Computed values

| crystal | space group | case | measured | theory | remark | result |
|---|---|---|---|---|---|---|
| NiPd2 | #71 | (0 0 1)-oriented surface, 12.2 Å film | - | HISS | - | work function 4.2 eV |
| BiSrO3 | #146 | - | BiSrO3 (P21/c): volume 15.38 Å³/atom (diffraction) | r2SCAN | - | volume 17 Å³ per atom |
| MoW2NbS8 | #25 | - | - | HSE06+D3(BJ) | - | density of states within about 0.4 eV of the Fermi level 0.201 states/eV per atom |
| Ti4VN4 | I4/m | (001) surface, 6.3 Å film | - | PBEsol | - | magnetic moment 0.1 μB per atom |
| IrNi5 | Cm | - | - | vdW-DF | - | theoretical band gap 0.0 eV |
| Al6Ga4P5Sb5 | #1 | neutral Al vacancy (VAl) (site 4 of 6), 40-atom cell, from the pure elements | - | r2SCAN+D4 | doubtful: it includes the strain energy of another functional's geometry | formation energy 2.7 eV |
| ZnSnSrSb2 | #36 | - | - | MS-PBEl | doubtful: it includes the strain energy of another functional's geometry | formation energy -0.4 eV per atom |
| Al15Fe9O32 | #12 | N substituting for O (NO) (site 11 of 12), 1 in 32 | - | r2SCAN | not the ground state | lattice constant a 10.07 Å; lattice constant b 5.727 Å; lattice constant c 19.11 Å; mean distance from the doped site to its 4 nearest neighbours 1.897 Å; change in volume per atom -0.037 % |
| ZnCd3Te4 | P1 | - | - | PBEsol | - | formation energy -0.3 eV per atom |
| Bi2In2CuAg | #22 | (1 1 0)-oriented surface, 9.7 Å film | - | LDA | - | density of states within about 0.2 eV of the Fermi level 0.450 states/eV per atom |
| Ni2PtCo | #99 | (1 1 0)-oriented surface, 3.7 Å film | - | HSEsol | doubtful | work function 4.8 eV |
| AlRu3Nb2 | #123 | - | - | r2SCAN | - | lattice constant a 3.110 Å; lattice constant c 9.281 Å; density 9.543 g/cm³; mean distance to the nearest neighbour 2.676 Å; shortest distance between two atoms 2.653 Å |
| HfTiTe4 | P2/m | sheet, 1 layer | - | TASK | doubtful | density of states within about 0.2 eV of the Fermi level 0.250 states/eV per atom |
| CoSrSeO6 | #149 | - | - | PBEsol+DMFT | - | theoretical band gap 0.6 eV |
| PdK2S2 | #36 | (0 1 0)-oriented surface, 22.9 Å film | - | HISS+SOC | - | electron affinity 2.3 eV |
| Mn2CrCGe | I4/mcm | - | - | vdW-DF | - | magnetic moment 0.7 μB per atom |
| Y4Ru2Ag | R-3m | - | - | HSE06 | - | density of states within about 0.2 eV of the Fermi level 0.461 states/eV per atom |
| V5P3 | P63/mcm | Te substituting for P, 1 in 12 | - | HSE06 | - | density of states within about 0.4 eV of the Fermi level 0.556 states/eV per atom |
| Nb2ZrCN2 | #164 | Pb substituting for Zr (PbZr), 1 in 4 | - | PBEsol | - | density of states within about 0.4 eV of the Fermi level 0.346 states/eV per atom |
| rutile vanadium dioxide | #136 | - | - | PBEsol+DMFT | - | largest lasting moment of a d shell in the paramagnet 0.648 μB; largest instantaneous moment of a d shell 1.573 μB |
| Rh3Co | P63/mmc | neutral Co vacancy, 24-atom cell | - | PBEsol | - | density of states within about 0.4 eV of the Fermi level 1.422 states/eV per atom; spin polarisation near the Fermi level 6.68 %; net spin moment of the cell 15.45 μB; largest spin moment on one atom 1.919 μB |
| BiCoZr3 | #11 | - | - | HSE06 | - | density of states within about 0.2 eV of the Fermi level 0.584 states/eV per atom |
| Cu2RuTa | #139 | (1 0 0)-oriented surface, 9.1 Å film | - | HSE06 | - | work function 4.4 eV |
| Tl2PdNaF6 | #139 | neutral F interstitial (F_i), 30-atom cell, from the pure elements | - | PBEsol | - | formation energy -1.1 eV |